DFT results

ZrTiPb2O6 (P4/mmm)
functional: SevenNet-l3i5 (machine-learned potential)
lowest zone-centre optic mode frequency (negative when imaginary): -291.6 cm-1

KTaO3 (Pm-3m), -1% biaxial strain in the (001) plane
functional: PBE0
calculated minimum direct band gap: 4.856 eV
expt.: unstrained KTaO3 (Pm-3m): smallest direct gap 4.15 eV (295 K, spectroscopic ellipsometry)

GaLaBaO4 (I4mm), -1.5% uniaxial strain along [001]
functional: HSE06@PBE
calculated energy gap: 4.92 eV

FeSrNS2 (P4/mmm)
functional: PBE
heat of formation: -0.51 eV per atom

AlGa2InSe6 (R3)
functional: PBEsol+D3(BJ)
remark: doubtful
density of states within about 0.2 eV of the Fermi energy: 0.013 states/eV per atom

K2TaSbO6 (P4/mmm)
functional: PBE
volumetric mass density: 6.083 g/cm3
average distance from each atom to its closest neighbor: 2.175 angstrom
length of lattice vector a: 4.028 angstrom
c: 8.022 angstrom
mean bond length between the Sb site and its 6 nearest neighbours: 2.012 angstrom

CsCl-type thallium monobromide
functional: PET-OMAD-S (machine-learned potential)
volume: 30.0 Å^3/atom
expt.: volume 31.52 Å³/atom (diffraction)

RuCoIr2Si8 (P2/m), on the lattice of RuCoNi2Si8
functional: r2SCAN
density of states within about 0.4 eV of the Fermi energy: 0.317 states/eV per atom

NbCu3Se2S2 (Cmm2), -0.5% biaxial strain in the (001) plane
functional: LDA
remark: doubtful
electron effective mass m*: 1.11 m₀

BN (P63/mmc), +3.6% biaxial strain in the (0001) plane
functional: PBEsol
calculated minimum direct band gap: 3.284 eV
expt.: BN (hexagonal (h-BN), P63/mmc): smallest direct gap 6.4 eV (film, 300 K, photocurrent spectroscopy)

CrNbO4 (chromium orthoniobate) (Pmn2_1)
functional: PBEsol
length of lattice vector a: 3.033 angstrom
lattice constant b: 9.786 angstrom
c: 4.678 angstrom
volumetric mass density: 4.997 g/cm3
average distance from each atom to its closest neighbor: 1.913 angstrom

GaInBi2O6 (P-6m2)
functional: PBEsol
direction-averaged hole mass mh (harmonic mean): 1.241 m₀

AlSc2InO6 (R3)
functional: PBEsol
volume: 11.0 Å^3/atom

MoRuN2 (Cmc21), -1% biaxial strain in the (001) plane
functional: PBE
volume: 10.0 Å^3/atom

PdCoSi2 (P4/mmm)
functional: r2SCAN
remark: doubtful: it includes the strain energy of another functional's geometry
heat of formation: -0.20 eV per atom

Zn3CdMg2O6 (Cm)
functional: PBEsol
remark: doubtful
direction-averaged hole mass mh (harmonic mean): 0.761 m₀

hexagonal close-packed aluminium, +1% biaxial strain in the (0001) plane, other dimensions held
functional: EAM (force field)
energy relative to the unstrained structure: 1.836 meV atom⁻¹
average of the two in-plane principal stresses (tension taken as positive): 1.681 GPa

NaCuZnTe2 (P-4m2)
functional: PET-OMat-S (machine-learned potential)
heat of formation: -0.31 eV per atom

InAl2N3 (P-3m1), +1% biaxial strain in the (0001) plane
functional: PBE
electron effective mass m*: 0.35 m₀

HfZrGe2O8 (Pmm2)
functional: PBEsol
remark: doubtful
direction-averaged hole mass mh (harmonic mean): 1.026 m₀

NiRuPd2Ge2 (P-6m2)
functional: MACE-MPA-0 (machine-learned potential)
remark: without LO-TO splitting
maximum zone-center phonon frequency (no LO-TO splitting): 222 cm-1

NiTa3Si4 (Pm), -1.5% biaxial strain in the (001) plane
functional: RPBE
energy relative to the unstrained structure: 2.962 meV atom⁻¹
average of the two in-plane principal stresses (tension taken as positive): -2.285 GPa

Al7Fe5Tm (Imm2)
functional: PBE
length of lattice vector a: 5.005 angstrom
lattice constant b: 8.628 angstrom
c: 8.617 angstrom

delafossite CuPrO2, -1% uniaxial strain along [1-100]
functional: PBE
c: 17.15 angstrom
volumetric mass density: 5.672 g/cm3
average distance from each atom to its closest neighbor: 1.963 angstrom
shortest O–neighbor distance in the first coordination shell: 1.823 angstrom
longest center-to-vertex distance in the O coordination polyhedron: 1.823 angstrom
strain averaged over the two transverse directions: 0.374 %
expt.: unstrained CuPrO2 (delafossite, R-3m): a = 3.752, c = 17.086 Å

TiZrSi2 (Pmmm), at 12 GPa
functional: LAK
calculated energy gap: 0.00 eV

Sr2TiZrO6 (P4/mmm)
functional: PBE+U
remark: doubtful
electron effective mass m*: 0.89 m₀

NbRu2TiO8 (Cmmm)
functional: PBEsol
density of states within about 0.4 eV of the Fermi energy: 0.530 states/eV per atom
spin polarisation near the Fermi level: -13.94 %
maximum atom-resolved spin moment: 0.505 μB

W3S5Se, 2D slab, +1.5% uniaxial strain along a shortest lattice vector
functional: r2SCAN
remark: doubtful
direction-averaged hole mass mh (harmonic mean): 2.130 m₀

Sr2AlTaO6 (P4/mmm)
functional: PET-MAD-S 1.6 (machine-learned potential)
volume: 12.0 Å^3/atom

ZnPbSiS4 (R3m), at 6 GPa
functional: r2SCAN+rVV10
density of states within about 0.2 eV of the Fermi energy: 0.262 states/eV per atom

L12 AuAg3
functional: LDA
density of states within about 0.2 eV of the Fermi energy: 0.308 states/eV per atom
average electron speed at the Fermi level: 10.68 10⁵ m/s

PtCoGeSi (P4mm)
functional: PET-OMat-S (machine-learned potential)
GH: 54.51 GPa
E_VRH: 148.0 GPa
Poisson's ratio νH in the Hill approximation: 0.358